According to r²SCAN, the (01-11) surface of MnFeS2 (space group P-3m1) has an E$_{vac}$ − E$_{VBM}$ of 4.85 eV.
At the r²SCAN's bands fitted to HSE06's (with spin-orbit coupling) level, Ag$_{3}$Ge$_{5}$P$_{6}$ (space group I-43m, #217) (temperature: 900, bands: hse06, carriers: electrons, doping: 19) shows an E$_{g}$ used (HSE06+SOC) of 0.90 eV.
According to r²SCAN, Sr3Pd (space group Pnma) has a formation energy per atom of -0.35 eV/atom.
At the r²SCAN level, Al$_{2}$WO$_{6}$ (space group P4$_{2}$/mnm, #136) (temperature: 300, grain: 20) shows a c-axis phonon thermal conductivity κ$_{ph}$ at T = 300 K (Boltzmann transport equation, r²SCAN meta-GGA) of 12.93 W/(m K).
At the r²SCAN level, CaWN$_{2}$ (space group I-42d, #122) shows a formation energy per atom of -0.64 eV/atom.
At the the Boltzmann equation for a metal (on r²SCAN's electron-phonon coupling, with PBEsol's spin-orbit correction) level, TiSiTe (space group P-3m1, #164) shows an electron mean free path λ at 300 K (r2SCAN, with any SOC correction) of 3.4 nm, a phonon contribution to the electrical resistivity at 300 K at the r2SCAN level, with any spin-orbit coupling (SOC) correction included of 98.67 μΩ cm, a r2SCAN resistivity of a square wire of width 8 nm at 300 K, including any spin-orbit correction of 92.0 μΩ cm, an electron transport relaxation time τ$_{tr}$ at 300 K (Drude model, r2SCAN, incl. any SOC correction) of 7.7 fs, an electrical resistivity anisotropy ratio (max/min) of 5.67 and a ρ$_{ph}$(300 K) along the most conductive axis of 71.58 μΩ cm.
According to r²SCAN+rVV10, Sc$_{2}$O$_{2}$Se (space group P-3m1, #164) has an average volume per atom of 14.2 Å3/atom.
At the r²SCAN+rVV10 level, Ga2Te5 (space group Cmc21) shows a lattice thermal conductivity κ$_{a}$ at 300 K from r2SCAN BTE calculations of 5.87 W/(m K), a r2SCAN lattice thermal conductivity κ$_{L}$ in the b direction at 300 K from the phonon Boltzmann equation of 1.34 W/(m K), a c-axis phonon thermal conductivity κ$_{ph}$ at T = 300 K (Boltzmann transport equation, r²SCAN meta-GGA) of 0.67 W/(m K), a cutoff MFP giving half of the total lattice thermal conductivity at 300 K by the BTE with the r2SCAN meta-GGA of 26.2 nm, a κ$_{L}$ (avg., isotopically pure, 300 K, r2SCAN-BTE) of 2.67 W/(m K) and a proportion of heat-carrying phonon scattering due to four-phonon interactions in an r2SCAN BTE calculation at 300 K of 9.2 %.
According to strained cells' levels (r²SCAN, without spin-orbit coupling), CuSbTe$_{2}$ (space group P3m1, #156) has a hole deformation potential Ξ$_{h}$ of 2.9 eV.
According to r²SCAN, Ga4Hf5O16 (space group C2/m) has a bulk elastic modulus of 182 GPa.
According to r²SCAN, Zr$_{6}$AsS$_{4}$ (space group C2/m, #12) has an average volume per atom of 19.3 Å3/atom.
At the the bands' velocities (r²SCAN, with PBEsol's spin-orbit correction) level, LuYGeAs (space group R3m, #160) (spin-orbit: if heavy) shows a Drude plasma frequency calculated with r2SCAN of 4.15 eV.
At the HSE06 with spin-orbit coupling, on the junction's k-mesh level, In$_{2}$Ga$_{2}$GeSiAs$_{3}$P (space group Cm, #8) (donors: 10, acceptors: 10, bias: 0.3) shows a calculated E$_{g}$ of the junction material (with SOC) of 1.04 eV.
At the r²SCAN+U with the gap of HSE06, with independent particles level, columbite-type ZnV$_{2}$O$_{6}$ shows a thin-film extinction coefficient (k) at λ = 193 nm of 1.41 and a Re(ñ) of the film at 193 nm of 1.98.
At the r²SCAN+rVV10 level, a wurtzite BN(10-10) slab shows an E$_{vac}$ − E$_{VBM}$ of 6.67 eV.
According to a thermal average over PBEsol's bands (fitted to HSE06's, with spin-orbit coupling), ZnAl$_{2}$SnAs$_{4}$ (space group I-42m, #121) has a HSE06 conductivity effective mass of electrons of 0.188 m0.
At the r²SCAN+U level, LiBeCr(PO$_{4}$)$_{2}$ (space group P3, #143) (remark: the magnetic order is undecided) shows a maximum on-site magnetic moment of 2.42 μB, a μ$_{0M}$ of 0.27 T and an energy change from FM to the most stable non-FM ordering of 0.0 meV per magnetic atom.
At the r²SCAN, of the electrons alone, at long wavelengths level, CaScAsF$_{2}$ (space group P6$_{3}$mc, #186) shows an optical birefringence of 0.605 and a refractive index of 2.447.
According to r²SCAN+DMFT at 600 K with a fixed double counting, Fe$_{3}$Se (space group Pmmn, #59) (double counting: fixed, bands: r2scan, kelvin: 600) has a sensitivity of the electrical resistivity to a factor-of-ten decrease in the assumed scattering rate of 5 %, a DMFT power factor in the paramagnetic state at 600 K of 0.0 μW/(cm K²) and a paramagnetic DMFT electronic thermal conductivity at 600 K of 8.0 W/(m K).
According to AMSET (on HSE06's bands), BaZn2As2 (space group Pnma) (wavelength: 850, thickness: 1500, diameter: 30, bias: 3, gap: HSE06, bands: hse06) has a μ$_{e}$ in the photodiode of 96.8 cm2/V·s and a hole drift mobility in the photodiode of 93.5 cm2/V·s.
At the r²SCAN level, YB$_{12}$ (space group Fm-3m, #225) shows a rigidity modulus of 211 GPa and a Young's modulus of 482 GPa.
At the r²SCAN level, a PtHg$_{4}$(321) slab (space group Im-3m, #229) shows a surface energy σ of 0.70 J/m2.
According to r²SCAN, spinel MnCr$_{2}$S$_{4}$ (space group Fd-3m, #227) has an average volume per atom of 18.4 Å3/atom. In experiments on it, the volume is 18.45 Å³/atom (diffraction).
According to r²SCAN+rVV10, Hf$_{4}$AsN$_{4}$Cl$_{2}$ (space group R-3m, #166) has a rigidity modulus of 32 GPa and a Young's modulus of 85 GPa.